First-principles data

formula	space group	system	method	remark	cell volume per atom [Å³/atom]	measured
LiAlPI	P6<sub>3</sub>mc	-	DFT-PBEsol	-	26	-
WSeS	P-3m1	4 + 4 superlattice	PBE+D3(BJ)	-	19	-
HgZnSSe	P3m1	-	Stillinger-Weber (force field)	-	24	-
TaVNb2As2P2	Pmm2	1 + 1 superlattice	PET-OMAD-S (machine-learned potential)	-	16	-
Si<sub>3</sub>CSn<sub>2</sub>	Cm	-	revPBE	-	21	-
GeSi<sub>2</sub>	I4<sub>1</sub>/amd	-	PET-OMat-S (machine-learned potential)	-	21	-
W<sub>2</sub>CrMoN<sub>4</sub>	P-3m1	1 + 1 superlattice	DFT-PBE	doubtful	10	-
InGaAl4P2As4	Pmm2	1 + 1 superlattice	GFN1-xTB (tight binding)	-	22	-
CoNiAs<sub>2</sub>	P-3m1	-	DFT-r2SCAN	-	14	-
AlInB<sub>2</sub>N<sub>4</sub>	P3m1	1 + 1 superlattice	DFT-PBEsol	-	9	-
HfTiTa<sub>2</sub>Nb<sub>2</sub>C<sub>6</sub>	P3m1	1 + 1 superlattice	DFT-r2SCAN	-	11	-
half-Heusler MgCuSb	F-43m	-	SCAN	-	19	volume = 19.55 Å³/atom (diffraction)